Calculated properties

## rhombohedral BaTiO3 in R3m
DFT (r2SCAN) results
remark: without LO-TO splitting
top optical phonon: 543 cm-1
experiment: highest zone-centre phonon 522 cm⁻¹ (single crystal, Raman scattering)

## Sr2IrCd in Cm
MACE-MPA-0 (machine-learned potential) results
lowest optical phonon at the zone centre (negative if imaginary): 64.64 cm⁻¹

## V3N in P6322, on the lattice of W3N
MS-B86bl results
density of states within about 0.2 eV of the Fermi level: 1.065 states/eV per atom

## SiGe4C in P3m1, at 6 GPa
DFT-PBEsol results
volume: 17.6 Å³/atom

## CdZn2HgSTe3 in Amm2
DFT (r2SCAN) results
mean electron mass: 0.10 m_e

## Cu3Sc3SiSe8 in P-4
hybrid DFT (HSE06) results
calculated band gap: 2.28 eV

## Hf2Mo in C2/m
DFT-PBEsol results
remark: doubtful: it relaxed to a cell whose proportions differ from the given one's by over 8%
density of states within about 0.2 eV of the Fermi level: 1.414 states/eV per atom
mean Fermi velocity: 3.267 10⁵ m/s
Drude plasma energy (mean over directions): 5.297 eV
Drude plasma energy (in the basal plane): 5.741 eV
Drude plasma energy (along c): 4.275 eV
resistivity times mean free path, ρλ (mean over directions): 7.042 10⁻¹⁶ Ω m²

## tetragonal scheelite bismuth vanadate, +2% uniaxial strain along [001]
RS-DDH results
calculated band gap: 3.44 eV